{"formula": "monoclinic Al7Co2Fe2", "sg": "C2/m", "xc": "r²SCAN", "lattice parameter a [Å]": 6.099, "b lattice parameter [Å]": 7.551, "lattice parameter c [Å]": 6.450, "mass density [g/cm3]": 4.788, "mean nearest-neighbor separation [Å]": 2.412, "β (conventional cell) [degrees]": 102.3}
{"formula": "tetragonal PdPtCo2", "sg": "P4/mmm", "case": "ε_[001] = -1%, uniaxial", "xc": "GGA-PBEsol", "lattice parameter a [Å]": 2.654, "lattice parameter c [Å]": 14.49, "mass density [g/cm3]": 13.65, "mean nearest-neighbor separation [Å]": 2.604, "min. Co–1NN distance [Å]": 2.599, "distance from cobalt to the furthest atom in its first coordination sphere [Å]": 2.654}
{"formula": "monoclinic ordered PbCd2Se1.5Te1.5", "sg": "Cm", "case": "1.5 GPa", "xc": "GGA-PBEsol", "lattice parameter a [Å]": 7.270, "b lattice parameter [Å]": 13.03, "lattice parameter c [Å]": 8.441, "mass density [g/cm3]": 6.732, "mean nearest-neighbor separation [Å]": 2.737, "min. Se–1NN distance [Å]": 2.616}
{"formula": "monoclinic ordered CdSe0.125S0.375Te0.5", "sg": "Pm", "case": "4 GPa", "xc": "HSE", "lattice parameter a [Å]": 7.469, "b lattice parameter [Å]": 4.312, "lattice parameter c [Å]": 14.37, "mass density [g/cm3]": 5.776, "mean nearest-neighbor separation [Å]": 2.602, "min. S–1NN distance [Å]": 2.490}
{"formula": "rhombohedral Ge7S5Se2", "sg": "R-3m", "case": "4 GPa", "xc": "r²SCAN", "lattice parameter a [Å]": 3.790, "lattice parameter c [Å]": 64.91, "mass density [g/cm3]": 5.100, "mean nearest-neighbor separation [Å]": 2.673, "Ge-site bond length averaged over the 6 nearest neighbours [Å]": 2.679}
{"formula": "trigonal ZrW3S7Te", "sg": "P3m1", "xc": "r2SCAN+D3(BJ)", "lattice parameter a [Å]": 3.302, "lattice parameter c [Å]": 25.14, "mass density [g/cm3]": 6.959, "mean nearest-neighbor separation [Å]": 2.474, "min. S–1NN distance [Å]": 2.414, "distance from sulfur to the furthest atom in its first coordination sphere [Å]": 2.514}
{"formula": "trigonal MoTiW2Te8", "sg": "P3m1", "xc": "r2SCAN+rVV10", "lattice parameter a [Å]": 3.591, "lattice parameter c [Å]": 28.28, "mass density [g/cm3]": 8.054, "mean nearest-neighbor separation [Å]": 2.739, "min. Mo–1NN distance [Å]": 2.732, "distance from molybdenum to the furthest atom in its first coordination sphere [Å]": 2.733}
{"formula": "Sn3As4", "sg": "P-43m", "case": "at 3 GPa", "xc": "r²SCAN", "lattice parameter a [Å]": 5.699, "mass density [g/cm3]": 5.882, "mean nearest-neighbor separation [Å]": 2.620, "min. Sn–1NN distance [Å]": 2.620, "distance from tin to the furthest atom in its first coordination sphere [Å]": 2.620, "volumetric strain [%]": -5.974}
{"formula": "cubic SnPd7", "sg": "Fm-3m", "xc": "r²SCAN", "lattice parameter a [Å]": 7.919, "mass density [g/cm3]": 11.55, "mean nearest-neighbor separation [Å]": 2.800}
{"formula": "orthorhombic RuMn3V4", "sg": "Pmmm", "xc": "r²SCAN", "lattice parameter a [Å]": 2.893, "b lattice parameter [Å]": 4.109, "lattice parameter c [Å]": 8.150, "mass density [g/cm3]": 8.050, "mean nearest-neighbor separation [Å]": 2.470}
{"formula": "tetragonal ordered Ba0.5Sr0.5TiO3", "sg": "P4mm", "case": "-0.8% (001) biaxial strain", "xc": "GGA-PBEsol", "lattice parameter a [Å]": 3.897, "lattice parameter c [Å]": 7.998, "mass density [g/cm3]": 5.696, "mean nearest-neighbor separation [Å]": 2.069, "min. Ti–1NN distance [Å]": 1.838, "distance from titanium to the furthest atom in its first coordination sphere [Å]": 2.201}
{"formula": "Al4ZrTi2O12", "sg": "R-3", "case": "-1.5% uniaxial strain along [11-20]", "xc": "r²SCAN", "lattice parameter a [Å]": 4.881, "lattice parameter c [Å]": 27.11, "mass density [g/cm3]": 4.381, "mean nearest-neighbor separation [Å]": 1.864, "min. Zr–1NN distance [Å]": 2.105, "distance from zirconium to the furthest atom in its first coordination sphere [Å]": 2.111}
{"formula": "monoclinic Cu5AgNi2", "sg": "C2/m", "xc": "GGA-PBEsol", "lattice parameter a [Å]": 16.70, "b lattice parameter [Å]": 2.567, "lattice parameter c [Å]": 4.401, "mass density [g/cm3]": 9.586, "mean nearest-neighbor separation [Å]": 2.486, "β (conventional cell) [degrees]": 94.44}
{"formula": "Mg2Ga2S2Se3", "sg": "P-3m1", "xc": "r2SCAN+D3(BJ)", "lattice parameter a [Å]": 3.811, "lattice parameter c [Å]": 15.63, "mass density [g/cm3]": 4.132, "mean nearest-neighbor separation [Å]": 2.385}
{"formula": "orthorhombic Ni2Co3IrRu2", "sg": "Pmmm", "case": "-1.5% (001) biaxial strain", "xc": "GGA-PBEsol", "lattice parameter a [Å]": 3.522, "b lattice parameter [Å]": 3.550, "lattice parameter c [Å]": 7.324, "mass density [g/cm3]": 12.49, "mean nearest-neighbor separation [Å]": 2.499, "min. Ni–1NN distance [Å]": 2.497}
{"formula": "orthorhombic Ni4PdCo2Pt", "sg": "Pmmm", "case": "ε_[100] = +0.5%, uniaxial", "xc": "GGA-PBEsol", "lattice parameter a [Å]": 3.605, "b lattice parameter [Å]": 3.600, "lattice parameter c [Å]": 7.168, "mass density [g/cm3]": 11.68, "mean nearest-neighbor separation [Å]": 2.539, "min. Ni–1NN distance [Å]": 2.538}
{"formula": "Nb8Sn3AuC4", "sg": "Imm2", "xc": "r²SCAN", "lattice parameter a [Å]": 3.223, "b lattice parameter [Å]": 27.94, "lattice parameter c [Å]": 5.568, "mass density [g/cm3]": 8.907, "mean nearest-neighbor separation [Å]": 2.379, "min. C–1NN distance [Å]": 2.171}
{"formula": "monoclinic NiPd2CoSi4", "sg": "Pm", "xc": "r²SCAN", "lattice parameter a [Å]": 7.983, "b lattice parameter [Å]": 3.326, "lattice parameter c [Å]": 8.022, "mass density [g/cm3]": 6.936, "mean nearest-neighbor separation [Å]": 2.322, "β (conventional cell) [degrees]": 95.41}
{"formula": "trigonal VTi3C2P2", "sg": "P-3m1", "xc": "r²SCAN", "lattice parameter a [Å]": 3.155, "lattice parameter c [Å]": 22.57, "mass density [g/cm3]": 4.790, "mean nearest-neighbor separation [Å]": 2.221}
{"formula": "rhombohedral Sc8AsP3Se4", "sg": "R-3m", "xc": "r²SCAN", "lattice parameter a [Å]": 7.616, "lattice parameter c [Å]": 18.95, "mass density [g/cm3]": 4.413, "mean nearest-neighbor separation [Å]": 2.662}
{"formula": "tetragonal CoHf4Zr", "sg": "P4/mmm", "xc": "r²SCAN", "lattice parameter a [Å]": 3.173, "lattice parameter c [Å]": 11.95, "mass density [g/cm3]": 11.93, "mean nearest-neighbor separation [Å]": 2.920, "min. Zr–1NN distance [Å]": 3.173, "distance from zirconium to the furthest atom in its first coordination sphere [Å]": 3.220}
{"formula": "cubic AlPtLi2", "sg": "F-43m", "observed": "a = 5.996 Å (diffraction)", "xc": "GGA-PBEsol", "lattice parameter a [Å]": 5.993, "mass density [g/cm3]": 7.280, "mean nearest-neighbor separation [Å]": 2.595}
{"formula": "monoclinic InAlGaPdIr2Ta3", "sg": "Pm", "case": "ε_[001] = -0.75%, uniaxial", "xc": "r²SCAN", "lattice parameter a [Å]": 7.561, "b lattice parameter [Å]": 2.933, "lattice parameter c [Å]": 7.529, "mass density [g/cm3]": 14.23, "mean nearest-neighbor separation [Å]": 2.658, "min. In–1NN distance [Å]": 2.702}
{"formula": "orthorhombic ordered Mg0.5Cd0.5Te", "sg": "Pmc21", "xc": "HSE", "lattice parameter a [Å]": 4.609, "b lattice parameter [Å]": 7.957, "lattice parameter c [Å]": 7.529, "mass density [g/cm3]": 4.714, "mean nearest-neighbor separation [Å]": 2.806}
{"formula": "tetragonal Ni5Co4Fe3", "sg": "P4/mmm", "xc": "GGA-PBEsol", "lattice parameter a [Å]": 3.490, "lattice parameter c [Å]": 10.51, "mass density [g/cm3]": 9.041, "mean nearest-neighbor separation [Å]": 2.463}
{"formula": "C4H10O", "sg": "P1", "observed": "a = 5.101, b = 5.531, c = 9.032 Å (110 K, powder X-ray diffraction, on the paper's own axes)", "xc": "rVV10", "lattice parameter a [Å]": 4.989, "mass density [g/cm3]": 1.106, "mean nearest-neighbor separation [Å]": 1.087, "min. C–1NN distance [Å]": 1.098, "distance from carbon to the furthest atom in its first coordination sphere [Å]": 1.106}
{"formula": "orthorhombic Au3Zr", "sg": "Pmmn", "observed": "a = 4.802 Å (polycrystal, X-ray Rietveld refinement, on the paper's own axes)", "xc": "r²SCAN", "lattice parameter a [Å]": 4.841, "b lattice parameter [Å]": 6.139, "lattice parameter c [Å]": 4.916, "mass density [g/cm3]": 15.51, "mean nearest-neighbor separation [Å]": 2.873}
{"formula": "trigonal ReMoS4", "sg": "P-3m1", "xc": "r2SCAN+D3(BJ)", "lattice parameter a [Å]": 3.188, "lattice parameter c [Å]": 24.23, "mass density [g/cm3]": 6.392, "mean nearest-neighbor separation [Å]": 2.394, "min. Re–1NN distance [Å]": 2.377, "distance from rhenium to the furthest atom in its first coordination sphere [Å]": 2.395}
{"formula": "tetragonal Pd4YCaSi2P2", "sg": "P4mm", "case": "ε_[110] = +2%, uniaxial", "xc": "r²SCAN", "lattice parameter a [Å]": 4.133, "lattice parameter c [Å]": 9.905, "mass density [g/cm3]": 6.605, "mean nearest-neighbor separation [Å]": 2.483, "min. Ca–1NN distance [Å]": 3.065, "distance from calcium to the furthest atom in its first coordination sphere [Å]": 3.252}
{"formula": "Zr2N2Te", "sg": "P63/mmc", "xc": "r²SCAN", "lattice parameter a [Å]": 3.706, "lattice parameter c [Å]": 14.09, "mass density [g/cm3]": 6.698, "mean nearest-neighbor separation [Å]": 2.349, "shortest interatomic distance involving Zr [Å]": 2.161}
{"formula": "trigonal Zn4Cd2S5Te", "sg": "P3", "case": "-3% (0001) biaxial strain", "xc": "r²SCAN", "lattice parameter a [Å]": 6.737, "lattice parameter c [Å]": 6.671, "mass density [g/cm3]": 4.903, "mean nearest-neighbor separation [Å]": 2.369, "min. Cd–1NN distance [Å]": 2.506, "distance from cadmium to the furthest atom in its first coordination sphere [Å]": 2.780}
{"formula": "WMoIrCu", "sg": "Pmm2", "xc": "r²SCAN", "lattice parameter a [Å]": 2.729, "b lattice parameter [Å]": 4.373, "lattice parameter c [Å]": 4.810, "mass density [g/cm3]": 15.49, "mean nearest-neighbor separation [Å]": 2.692, "min. Ir–1NN distance [Å]": 2.678}